* GaTe, sheet, +3% uniaxial strain in its plane, at right angles to a shortest lattice vector, other dimensions held: PBEsol (remark: without LO-TO splitting) highest-frequency Γ mode without LO–TO splitting 284 cm⁻¹
* ordered Cd₀.₄Hg₀.₆S₀.₆Se₀.₄ (R3m): Stillinger-Weber (force field) (remark: without LO-TO splitting) highest-frequency Γ mode without LO–TO splitting 368 cm⁻¹
* BiF₅Li₂ (I4/m): AM05 (remark: without LO-TO splitting) highest-frequency Γ mode without LO–TO splitting 715 cm⁻¹
* zinc-blende InP (F-43m), +1.2% shear strain between [110] and [001]: PBEsol (remark: without LO-TO splitting) highest-frequency Γ mode without LO–TO splitting 300 cm⁻¹; vs experiment: unstrained InP (zinc blende, F-43m): highest zone-centre phonon 305 cm⁻¹ (single crystal, 300 K, Raman scattering)
* stannite-type copper zinc tin selenide, at 8 gigapascals: MACE-MPA-0 (machine-learned potential) (remark: without LO-TO splitting) highest-frequency Γ mode without LO–TO splitting 250 cm⁻¹; vs experiment: Cu2ZnSnSe4 (I-4) at ambient pressure: highest zone-centre phonon 236 cm⁻¹ (powder, Raman)
* Al4Se3S (P3m1): PBE+D3(BJ) (remark: without LO-TO splitting) highest-frequency Γ mode without LO–TO splitting 471 cm⁻¹
* BiCaMg₂P (P3m1): PET-OMAD-S (machine-learned potential) (remark: without LO-TO splitting) highest-frequency Γ mode without LO–TO splitting 286 cm⁻¹
* Cd₂MnTe₄Zn (Cm): MACE-MPA-0 (machine-learned potential) (remark: without LO-TO splitting) highest-frequency Γ mode without LO–TO splitting 172 cm⁻¹
* HfTa (P4/mmm): MACE-MPA-0 (machine-learned potential) (remark: without LO-TO splitting) highest-frequency Γ mode without LO–TO splitting 85 cm⁻¹
* N₂ScY (I4₁/amd): PET-OMat-S (machine-learned potential) (remark: without LO-TO splitting) highest-frequency Γ mode without LO–TO splitting 471 cm⁻¹
* rhombohedral Bi2Se3 (R-3m): PBE+D3(BJ) (remark: without LO-TO splitting) highest-frequency Γ mode without LO–TO splitting 179 cm⁻¹; vs experiment: highest zone-centre phonon 178 cm⁻¹ (at 4 K, by Raman scattering, on a single crystal)
* CdCoO₂ (R3m): MACE-MPA-0 (machine-learned potential) (remark: not the ground state; without LO-TO splitting) highest-frequency Γ mode without LO–TO splitting 513 cm⁻¹
* ordered Ga₀.₇₅Al₀.₂₅P₀.₇₅Sb₀.₂₅ (Pmm2): PET-OMAD-S (machine-learned potential) (remark: without LO-TO splitting) highest-frequency Γ mode without LO–TO splitting 411 cm⁻¹
* MoN₂Ti (P6̄m2): PET-MAD-S 1.6 (machine-learned potential) (remark: without LO-TO splitting) highest-frequency Γ mode without LO–TO splitting 650 cm⁻¹
* PdCd3 (Pm-3m), +3% uniaxial strain along [001]: PET-OMAD-S (machine-learned potential) (remark: without LO-TO splitting) highest-frequency Γ mode without LO–TO splitting 163 cm⁻¹
* ordered Zr₀.₅Ti₀.₅SeTe, 2D sheet: PET-MAD-S 1.6 (machine-learned potential) (remark: without LO-TO splitting) highest-frequency Γ mode without LO–TO splitting 267 cm⁻¹
* Cu₂HfSe₄Zn (I4̄2m): PBE (remark: without LO-TO splitting) highest-frequency Γ mode without LO–TO splitting 228 cm⁻¹
* Cd2V2O7 (Fd-3m): PET-OMat-S+D3(BJ) (machine-learned potential) (remark: without LO-TO splitting) highest-frequency Γ mode without LO–TO splitting 802 cm⁻¹
* ZrN (P63/mmc), -1% uniaxial strain along [0001]: PBEsol (remark: without LO-TO splitting) highest-frequency Γ mode without LO–TO splitting 472 cm⁻¹
* Ga₂InN₄Y (P2/m): PBEsol (remark: without LO-TO splitting) highest-frequency Γ mode without LO–TO splitting 606 cm⁻¹
* Ga₂GeTe₄ (I4̄m2): PET-OMat-S (machine-learned potential) (remark: without LO-TO splitting) highest-frequency Γ mode without LO–TO splitting 196 cm⁻¹
* CuPt-ordered Ga₀.₅Al₀.₅As, +1.5% [0001] uniaxial strain: CHGNet 0.3.0 (machine-learned potential) (remark: without LO-TO splitting) highest-frequency Γ mode without LO–TO splitting 191 cm⁻¹
* ordered Hf₀.₂₅Zr₀.₂₅Ti₀.₅O₂ (Cmm2), +1% [100] uniaxial strain: r²SCAN (remark: without LO-TO splitting) highest-frequency Γ mode without LO–TO splitting 793 cm⁻¹
* WS2, sheet, -0.8% biaxial strain in its plane: PBE (remark: without LO-TO splitting) highest-frequency Γ mode without LO–TO splitting 431 cm⁻¹